First-principles data

With r²SCAN, we obtain for Ca5Ni2O8 [Immm] a density of 3.83 g/cm³, an energy above competing phases of 96 meV/atom and a cohesive energy of 5.27 eV/atom.
Calculations on Mn2Co3NiSi2 [Pn-3m] (double counting: fixed, kelvin: 600) with PBEsol+DMFT at 600 K with a fixed double counting yield a magnetic ions' share of the states at the poorer edge of the gap by DMFT, taken as 0 if there is no gap or a wide band sets it of 0.0 %.
With HSE, we obtain for Si3As2P [Amm2] a calculated band gap of 2.03 eV.
Calculations on Ba2PCl [R-3m] with DD-RSH-CAM with spin-orbit coupling yield a calculated excess of the least direct gap over the band gap by DD-RSH-CAM of 0.00 eV.
Measurements on Na2SrSn4 (C2/c) find a volume of 30.15 Å³/atom (293 K, diffraction). With GGA-PBE, we obtain for Na2SrSn4 [C2/c] a volume of 30.9 Å³ per atom.
With r2SCAN+rVV10, we obtain for Bi2AlSe2BrCl4 [P-1] a density of 4.94 g/cm³, an energy above competing phases of -3 meV/atom and a cohesive energy of 3.28 eV/atom.
Calculations on ScNiAs [P63mc] (spin-paired calculation) with r²SCAN yield a volume of 15.4 Å³ per atom.
In experiments on Th2N2S (P-3m1), the density is 9.04 g/cm³ (Ce2O2S type, X-ray density, X-ray diffraction). With r²SCAN, we obtain for Th2N2S [P-3m1] a density of 8.95 g/cm³, an energy above competing phases of -292 meV/atom and a cohesive energy of 7.14 eV/atom.
Calculations on Sr3CaTa2O9 [P-3m1] with r2SCANh yield a magnetic moment of 0.00 μB per atom.
Calculations on KCoPdF6 [P1] with r2SCAN+U yield a density of 4.05 g/cm³ and an energy above competing phases of 70 meV/atom.
With HSE, we obtain for BaMgMo2O8 [C2/c] a formation energy of -2.45 eV per atom.
With GGA-PBE, we obtain for Hf2BTe MAX phase a density of 10.93 g/cm³, an energy above competing phases of -7 meV/atom, a cohesive energy of 6.13 eV/atom and a states at Fermi level of 0.51 per eV per atom.
Calculations on Sm2Ni3Zn [R-3m] with GGA-PBE yield a shear modulus of 30.2 GPa and a Young's modulus of 82 GPa.
Experiment gives Fe(OH)3 (phase not stated) a formation enthalpy of -823 kJ/mol (298 K, precipitate). With HSE, we obtain for Fe(OH)3 [R-3] a formation energy of -1.30 eV per atom.
With r2SCAN+rVV10, we obtain for CsTlTe3 [P21/c] a density of 5.69 g/cm³, an energy above competing phases of 52 meV/atom and a cohesive energy of 2.66 eV/atom.
In experiments on HgO (yellow, orthorhombic, Pnma), the formation enthalpy is -90.83 kJ/mol (298 K). With GGA-PBE, we obtain for zinc-blende HgO (spin-paired calculation) a formation energy of -0.17 eV per atom.